Computed values

LiN2 in P63/mmc by rev-vdW-DF2 -> density 2.00 g/cm^3, ΔE vs. competing phases -42 meV atom⁻¹, total density of states (TDOS) at EF 0.30 per eV per atom
Lu2UO6 in Immm by DFT-HSE06 -> magnetization M 0.00 μB per atom
BeSnAsP in Cc by r²SCANh -> calculated VBM–CBM gap 1.48 eV
K2ThTe3 in C2/m by DFT-HSE06 -> magnetization M 0.00 μB per atom
Sc2MgO in P63/mmc, spin-orbit: if heavy by DFT-r2SCAN -> electrical resistivity of a square nanowire 8 nm wide at room temperature (r2SCAN, with any SOC correction) 30.6 micro-ohm cm
BiPdSe in P213 by DFT-r2SCAN -> density 9.55 g/cm^3, ΔE vs. competing phases -25 meV atom⁻¹, cohesive energy (E_coh) 3.38 eV atom⁻¹, total density of states (TDOS) at EF 0.39 per eV per atom [measured: density 9.86 g/cm³ (padmaite)]
Zr2FeGe2 in C2/m by DFT-r2SCAN -> B0 137 GPa
Sc5Ir2Ga5 in Immm by DFT-r2SCAN -> B0 111 GPa
Rb2Hg(TeO3)2 in R-3m by DFT-HSE06 -> magnetization M 0.00 μB per atom
YHf4N5 in I4/m by DFT-r2SCAN -> formation energy from the elements -1.89 eV atom⁻¹
strontium oxide in Pm-3m by DFT-r2SCAN -> density 5.77 g/cm^3, ΔE vs. competing phases 381 meV atom⁻¹ [measured: SrO (rock-salt, Fm-3m): density 5.1 g/cm³]
HT-clinoenstatite magnesium metasilicate(010) by DFT-r2SCAN -> surface energy γ 1.27 J m⁻²
ThHfN2 in R-3m by the Boltzmann equation for a metal (on r²SCAN's electron-phonon coupling, with PBEsol's spin-orbit correction) -> electronic mean free path ℓ at room temperature 15.2 nm, phonon-limited electrical resistivity at room temperature 11.97 micro-ohm cm, electrical resistivity of a square nanowire 8 nm wide at room temperature (r2SCAN, with any SOC correction) 26.3 micro-ohm cm, Drude relaxation time at room temperature (r2SCAN, with any spin-orbit correction) 17.7 fs, ratio of worst-direction to best-direction resistivity in r2SCAN, after any SOC correction 1.69, electrical resistivity due to phonon scattering at room temperature in the direction of highest conductivity (r²SCAN plus any spin-orbit coupling correction) 10.35 micro-ohm cm
CdZn3Se4 in P-43m by Boltzmann equation in r²SCAN -> ratio of maximum to minimum directional lattice thermal conductivity at room temperature from the Boltzmann transport equation with the r2SCAN functional 1.00, κ_lat along the lowest-conductivity axis (T = 300 K, BTE, r²SCAN) 8.30 W m⁻¹ K⁻¹, mean relative phonon linewidth at room temperature (r2SCAN) 1.3 %, Tr(κL)/3 at room temperature from DFT (r2SCAN) and the Boltzmann transport equation 8.30 W m⁻¹ K⁻¹
HfNb2Mo in Immm by r²SCAN+rVV10 -> B0 171 GPa
Ga2Al4O9 in P-3c1 by DFT-r2SCAN -> cell volume per atom 8.9 Å^3/atom
chalcopyrite magnesium silicon arsenide in I-42d by r²SCAN's bands fitted to HSE06's (with spin-orbit coupling) -> band gap used in the calculation (HSE06 with spin-orbit coupling) 1.76 eV
Zn2InPN4 in Pmn21 by DFT-HSE06 -> calculated Eg^dir 2.83 eV
SrPd5 in P6/mmm by r²SCAN, for the best-conducting or the mean polarisation (remark: above a zero of ε1 at 0.96 eV that is too damped to count) -> lowest plasmon energy ħω_p (highest-conductivity or averaged polarization) 7.68 eV
HoFeCo in Imma by DFT-r2SCAN -> second-largest principal plasma energy ħω_p as a fraction of the largest 0.88, flat-surface solar absorptance 41 %, luminous transmittance in daylight (10 nm film) 20 %, −ε1/ε2 at 633 nm 0.11, spectral reflectance at 633 nm 60 %, ΔR between polarizations at 633 nm 1 points
Bi2MgO5 in Pbca by DFT-r2SCAN -> density 7.77 g/cm^3, ΔE vs. competing phases 34 meV atom⁻¹, cohesive energy (E_coh) 4.10 eV atom⁻¹
TiZn2Al in P4/mmm by DFT-r2SCAN -> shear elastic modulus 82 GPa, Young's modulus 198 GPa
spinel nickel germanate, gap: HSE06, wavelength: 205, period: 100, width: 30, height: 150 by r²SCAN+U with the gap of HSE06, with independent particles -> film n at 205 nm 2.28, imaginary refractive index k of the film at 205 nm 0.87
delafossite CuFeO2 in R-3m by Boltzmann equation in r²SCAN+U (remark: without scattering by spins) -> κL,max/κL,min at room temperature from the r²SCAN+U phonon BTE 1.96, minimum over directions of the lattice thermal conductivity κl at room temperature from Boltzmann transport using r2SCAN with a Hubbard U correction 17.81 W m⁻¹ K⁻¹, κl,avg (300 K, phonon BTE, r2SCAN+U) 23.49 W m⁻¹ K⁻¹, average lattice thermal conductivity at room temperature for a grain size of 50 nm (r2SCAN+U) 9.8 W m⁻¹ K⁻¹ [measured: thermal conductivity 8.6 W/(m K) (301 K)]